r²SCAN run on trigonal HfLi3AuHg (#156) finished: computed band gap Eg = 0.00 eV
GGA-PBEsol run on La2Ti3MnB4 (C222) finished: computed band gap Eg = 0.00 eV
HSEsol run on (010)-oriented monoclinic Mg6SSe5 surface (#12), d_slab = 17.2 Å finished: computed band gap Eg = 1.99 eV
HSE run on AgMnO2 (C2/m), (010) surface, 8.6 Å film (remark: not the ground state) finished: computed band gap Eg = 1.94 eV [measured: bulk AgMnO2 (C2/m): band gap 1.43 eV (powder, indirect optical transition)]
SG4 run on triclinic W2VMoS2Te5Se (#1) finished: computed band gap Eg = 0.00 eV
HSE run on (010)-oriented orthorhombic V3Al surface (#65), d_slab = 8.5 Å finished: computed band gap Eg = 0.00 eV [measured: bulk V3Al (phase not stated): band gap 0 eV (a metal, no gap)]
HSE run on monoclinic Cd2ZnHg3S3Se3 (#8) finished: computed band gap Eg = 0.84 eV
DFT-LDA run on K2Pd2CoS4 (Fmmm), (110) surface, 7.9 Å film finished: computed band gap Eg = 0.00 eV